Stillinger-Weber (force field) run on ordered Zn0.5Hg0.5Se0.5Te0.5 [P3m1] finished: GH = 20.72 GPa, Hill-averaged Young's modulus = 55.04 GPa, C11 = 78.54 GPa, C12 = 39.66 GPa, C13 = 38.27 GPa, C33 = 91.98 GPa
GFN1-xTB (tight binding) run on HfGeSi4N8 [I-4], +0.5% uniaxial strain along [001] finished: conduction-band effective mass = 1.18 mₑ
DFT-PBE run on Ga3AlN4 [R-3m], +1.5% biaxial strain in the (0001) plane finished: εzz (z normal to the (0001) plane) = -0.370 %
DFT-PBE run on Mg3Al2N4 [C2/c], (100) biaxial strain, ε = +1% finished: longest Al–X distance (X = first-shell neighbor) = 1.947 Å, εzz (z normal to the (100) plane) = -1.138 %
revPBE run on rutile RuO2 finished: calculated energy band gap = 0.0 eV; vs observed: band gap 0 eV (a metal, no gap)
PBEsol+D3(BJ)-ATM run on Ca2H3PO6 [P-62m] finished: average high-frequency dielectric constant = 3.276, directionally averaged long-wavelength refractive index = 1.810, optical anisotropy Δn (ne − no) = 0.017
MACE-MPA-0+D3(BJ) (machine-learned potential) run on ordered LiGa0.5Al0.5O2 [Pc] finished: lowest optical phonon frequency at Γ (imaginary shown as negative) = 151.0 cm^-1
optB88-vdW run on HfVAlC [P-3m1], P-3m1 chemical order, 25% hetero-pairs finished: density of states within about 0.4 eV of the Fermi energy = 0.525 states/eV per atom
PBE+D3(BJ) run on SnCuO2 [P4mm], at 3 GPa finished: density of states within about 0.2 eV of the Fermi energy = 0.477 states/eV per atom, Fermi-surface average of vF = 3.305 10⁵ m/s
r2SCAN+D3(BJ) run on W2Mo2Se3Te5 [Pm], +0.75% biaxial strain in the (001) plane finished: atomic volume = 24 A^3/atom
DFT-PBEsol run on Ta3SbO10 [P4mm] finished: atomic volume = 19 A^3/atom
DFT (LDA) run on Ca2PH [P-6m2], at 6 GPa finished: conduction-band effective mass = 1.57 mₑ
PET-OMat-S (machine-learned potential) run on TiMoN2 [P-6], uniaxial [11-20] strain of +2% finished: strain energy = 4.012 meV/atom, σ_uniaxial (tensile > 0) = 6.111 GPa
DFT-r2SCAN run on MnFe2Ni9 [P-3m1] finished: density of states within about 0.4 eV of the Fermi energy = 0.532 states/eV per atom, near-EF spin polarization = -44.24 %, maximum local spin moment = 3.593 μB
GW (G0W0@PBE) run on zinc-blende AlN finished: calculated energy band gap = 4.6 eV; vs observed: band gap 5.34 eV (zinc blende, indirect)
MACE-MPA-0+D3(BJ) (machine-learned potential) run on Ba2PbTi3O9 [P-3m1] finished: incompressibility = 180 GPa
DFT (LDA) run on nickeline (NiAs) [P63/mmc], at 5 GPa finished: density of states within about 0.2 eV of the Fermi energy = 0.526 states/eV per atom, Fermi-surface average of vF = 5.942 10⁵ m/s
PET-OMat-S (machine-learned potential) run on K2AgSbF6 [Fm-3m] finished: atomic volume = 20 A^3/atom
optB86b-vdW run on La2ScAlO6 [P4/mmm], at 3 GPa finished: conduction-band effective mass = 0.62 mₑ
DFT-r2SCAN run on Ag3Cu3Sn2 [Pmm2], -1.5% biaxial strain in the (100) plane finished: atomic volume = 16 A^3/atom
SevenNet-l3i5+D3(BJ) (machine-learned potential) run on ScSbSe2Te [R3m] finished: GH = 18.25 GPa, Hill-averaged Young's modulus = 47.04 GPa, C11 = 71.66 GPa, C12 = 26.98 GPa, C13 = 22.69 GPa, C33 = 51.19 GPa
SCAN run on AuCu3As2 [P-4m2] finished: calculated energy band gap = 0.0 eV
CHGNet 0.3.0 (machine-learned potential) run on B2 NiAl [Pm-3m], at 5 GPa finished: atomic volume = 12 A^3/atom; vs observed: NiAl (Pm-3m) at ambient pressure: volume 11.96 Å³/atom (diffraction)
PBE+D3 run on Bi2Te2Se, two-dimensional (2D) nanosheet finished: E_vac − E_CBM = 4.5 eV